Simulation summary

Q: What does r²SCAN give for a (11-20) slab of sodium lutetium sulfide [R-3m] (t_film = 5.8 Å)?
A: The calculated band gap is 2.18 eV.

Task: estimate the PBEsol result for the (001) surface of Na3SbS4 [I-43m] (7.1 Å film).
Answer: calculated band gap 2.19 eV

Task: estimate the r²SCAN+D3(BJ) result for a (110) slab of orthorhombic tridymite (silica) [C2221] (t_film = 13.1 Å).
Answer: calculated band gap 2.60 eV
Measurements on bulk SiO2 (phase not stated) find a band gap of 9.0 eV (indirect).

Q: What does HSE06 give for Hf2O8SiTi [I-4m2]?
A: The calculated band gap is 5.37 eV.

Task: estimate the HSE06@PBE result for GaAlAsN [Cm].
Answer: calculated band gap 2.03 eV

Task: estimate the SCAN result for iron(III) tantalate [Cmcm].
Answer: calculated band gap 0.89 eV

Task: estimate the PBEsol result for a (100) slab of ordered Sc0.4In0.4Al0.2N [C2/m] (t_film = 4.6 Å).
Answer: calculated band gap 0.00 eV

Task: estimate the PBEsol result for a (10-10) slab of wurtzite zinc telluride [P63mc] (t_film = 3.7 Å).
Answer: calculated band gap 2.20 eV
Experiment gives ZnTe (P63mc) a band gap of 2.3 eV (nanostructure, micro-photoluminescence of single nanowires at room temperature).

Q: What does PBE give for a (0001) slab of hexagonal diamond silicon (H-terminated 9.5 Å slab)?
A: The calculated band gap is 0.90 eV.
Experiment gives bulk Si (4-layer polytype, P63/mmc) a band gap of 1.2 eV (optical transmission).

Task: estimate the WC result for the (010) surface of Ni2GeSi [P21/m] (6.8 Å film).
Answer: calculated band gap 0.00 eV

Q: What does GW (G₀W₀@PBEsol) give for ordered Na0.5Li0.5BaPdH3 [P-3m1]?
A: The calculated band gap is 2.11 eV.

Q: What does HSE06 give for a (11-20) slab of AlGaNP [P3m1] (t_film = 5.3 Å)?
A: The calculated band gap is 2.00 eV.

Task: estimate the HSE06@PBE result for the (110) surface of zinc-blende CdSe [F-43m] (6.5 Å film).
Answer: calculated band gap 2.22 eV
When bulk CdSe (zinc blende, F-43m) is measured, the band gap is 1.71 eV.

Q: What does AM05 give for a (001) slab of CoPt [Pmma] (t_film = 18.2 Å)?
A: The calculated band gap is 0.00 eV.
In experiments on bulk CoPt (phase not stated), the band gap is 0 eV (metallic, no gap).

Q: What does HSE06 give for an ultrathin sheet of gallium nitride?
A: The calculated band gap is 3.41 eV.

Task: estimate the PBEsol result for the (11-20) surface of SnGeSi [P3m1] (6.2 Å film, hydrogen-capped).
Answer: calculated band gap 1.27 eV